First-principles data

## rhombohedral Hf2Zr3O10 (space group R-3m, #166), pressure: 10 GPa
GGA-PBE results
lattice constant a: 3.561 Å
lattice constant c: 43.61 Å
density: 8.226 g/cm³
mean distance to the nearest neighbour: 2.173 Å
shortest distance from Zr to its first shell of neighbours: 2.183 Å
longest distance from Zr to its first shell of neighbours: 2.195 Å

## monoclinic SnSi4 (space group C2/m, #12)
GGA-PBE results
remark: doubtful: a label or description may not fit the structure that was computed
lattice constant a: 6.625 Å
lattice constant b: 3.827 Å
lattice constant c: 17.12 Å
β of the conventional cell: 97.36 °

## NdAlO3 (space group R-3c)
GGA-PBE results
lattice constant a: 5.359 Å
lattice constant c: 13.01 Å
density: 6.753 g/cm³
mean distance to the nearest neighbour: 2.007 Å
experiment: a = 5.322, c = 12.916 Å, density = 6.89 g/cm³ (perovskite, from unit-cell volume)

## Na2Mg2CS (space group P4mm)
GGA-PBEsol results
lattice constant a: 4.081 Å
lattice constant c: 6.470 Å
density: 2.137 g/cm³
mean distance to the nearest neighbour: 2.444 Å

## tetragonal GeSb2Te4 (space group I-4m2, #119)
r2SCAN meta-GGA results
lattice constant a: 6.079 Å
lattice constant c: 12.04 Å
density: 6.169 g/cm³
mean distance to the nearest neighbour: 3.008 Å
experiment: GeSb2Te4 (stable, layered, R-3m): density = 6.467 g/cm³ (calculated from lattice parameters)

## HfSeTe, ultrathin sheet
GGA-PBE results
lattice constant a: 3.868 Å
mean distance to the nearest neighbour: 2.755 Å
height between the outermost atoms: 3.341 Å
shortest distance from Se to its first shell of neighbours: 2.680 Å
longest distance from Se to its first shell of neighbours: 2.680 Å

## trigonal Sr2GeMnO6 (space group P-3m1, #164), pressure: 4.5 GPa
GGA-PBEsol results
remark: not the ground state
lattice constant a: 5.350 Å
lattice constant c: 4.774 Å
density: 5.597 g/cm³
mean distance to the nearest neighbour: 2.046 Å
shortest distance from Mn to its first shell of neighbours: 1.888 Å
longest distance from Mn to its first shell of neighbours: 1.888 Å

## trigonal Ga2AlN3 (space group P3m1, #156), pressure: 9 GPa
GGA-PBEsol results
lattice constant a: 3.114 Å
lattice constant c: 15.14 Å
density: 5.441 g/cm³
mean distance to the nearest neighbour: 1.893 Å
shortest distance from Ga to its first shell of neighbours: 1.907 Å
longest distance from Ga to its first shell of neighbours: 1.932 Å

## orthorhombic GdAu2Sn4 (space group Pnma, #62)
PBE+U results
lattice constant a: 19.89 Å
lattice constant b: 4.356 Å
lattice constant c: 8.134 Å

## monoclinic ZrTi7N4 (space group Cm, #8)
GGA-PBEsol results
lattice constant a: 9.942 Å
lattice constant b: 6.084 Å
lattice constant c: 4.971 Å
density: 5.329 g/cm³
mean distance to the nearest neighbour: 2.066 Å
β of the conventional cell: 91.49 °

## monoclinic In5GaAs6 (space group Pm, #6)
GGA-PBE results
lattice constant a: 7.485 Å
lattice constant b: 4.317 Å
lattice constant c: 10.58 Å
density: 5.310 g/cm³
mean distance to the nearest neighbour: 2.614 Å
β of the conventional cell: 90.03 °

## orthorhombic FeB (space group Pnma, #62), +0.5% axial strain in the [001] direction
GGA-PBEsol results
lattice constant a: 5.309 Å
lattice constant b: 2.935 Å
lattice constant c: 3.978 Å
density: 7.144 g/cm³
mean distance to the nearest neighbour: 1.954 Å
shortest distance from Fe to its first shell of neighbours: 2.116 Å
experiment: FeB (Pnma): a = 5.501, b = 2.948, c = 4.06 Å (powder X-ray diffraction, on the paper's own axes); unstrained FeB (Pnma): density = 6.75 g/cm³

## orthorhombic TiGeSi (space group F222, #22), -2% axial strain in the [001] direction
GGA-PBE results
lattice constant a: 4.966 Å
lattice constant b: 8.485 Å
lattice constant c: 8.526 Å
density: 5.494 g/cm³
mean distance to the nearest neighbour: 2.565 Å
shortest distance from Ti to its first shell of neighbours: 2.564 Å

## monoclinic SnSi2O6 (space group C2/c, #15)
r2SCAN meta-GGA results
lattice constant a: 9.709 Å
lattice constant b: 8.931 Å
lattice constant c: 5.359 Å
density: 4.110 g/cm³
mean distance to the nearest neighbour: 1.659 Å
β of the conventional cell: 109.6 °

## orthorhombic Hf2CoNi3Si4 (space group C222, #21), -2% axial strain in the [100] direction
GGA-PBEsol results
lattice constant a: 5.125 Å
lattice constant b: 9.716 Å
lattice constant c: 5.239 Å
density: 8.967 g/cm³
mean distance to the nearest neighbour: 2.346 Å
shortest distance from Co to its first shell of neighbours: 2.229 Å

## cubic CoAl3 (space group Pm-3m, #221), +3% axial strain in the [111] direction
GGA-PBEsol results
lattice constant a: 3.778 Å
density: 4.312 g/cm³
mean distance to the nearest neighbour: 2.637 Å
shortest distance from Co to its first shell of neighbours: 2.637 Å
longest distance from Co to its first shell of neighbours: 2.705 Å

## tetragonal AgBiO2 (space group P4mm, #99)
DFT-LDA results
lattice constant a: 3.995 Å
lattice constant c: 3.603 Å
density: 10.07 g/cm³
mean distance to the nearest neighbour: 2.256 Å
shortest distance from Bi to another atom: 2.249 Å

## GaSbP6 (space group R3m)
GGA-PBEsol results
lattice constant a: 7.267 Å
lattice constant c: 9.821 Å
density: 4.185 g/cm³
mean distance to the nearest neighbour: 2.318 Å
shortest distance from Sb to its first shell of neighbours: 2.596 Å
longest distance from Sb to its first shell of neighbours: 2.794 Å

## CdCl2 (space group R-3m)
r2SCAN+D3(BJ) results
lattice constant a: 3.841 Å
lattice constant c: 17.38 Å
density: 4.112 g/cm³
mean distance to the nearest neighbour: 2.642 Å
shortest distance from Cd to its first shell of neighbours: 2.642 Å
longest distance from Cd to its first shell of neighbours: 2.642 Å
experiment: a = 3.846, c = 17.479 Å, density = 4.08 g/cm³

## W3Mo3PtAg (space group Pmmm)
r2SCAN meta-GGA results
lattice constant a: 3.965 Å
lattice constant b: 3.990 Å
lattice constant c: 7.904 Å
density: 15.17 g/cm³
mean distance to the nearest neighbour: 2.794 Å

## rhombohedral InAlN2 (space group R-3m, #166), +0.5% equibiaxial strain in (0001)
GGA-PBEsol results
lattice constant a: 3.091 Å
lattice constant c: 15.24 Å
density: 6.709 g/cm³
mean distance to the nearest neighbour: 2.146 Å
shortest distance from N to its first shell of neighbours: 2.097 Å
longest distance from N to its first shell of neighbours: 2.293 Å

## As2Se3, ultrathin sheet
GGA-PBE results
lattice constant a: 3.774 Å
lattice constant b: 9.717 Å
mean distance to the nearest neighbour: 2.518 Å
height between the outermost atoms: 5.768 Å

## Sn4GeS3Te2 (space group Cm)
GGA-PBEsol results
lattice constant a: 7.203 Å
lattice constant b: 4.158 Å
lattice constant c: 17.24 Å
density: 5.839 g/cm³
mean distance to the nearest neighbour: 2.852 Å
β of the conventional cell: 98.04 °

## trigonal Re13FeB6 (space group P3m1, #156)
GGA-PBE results
lattice constant a: 7.470 Å
lattice constant c: 4.932 Å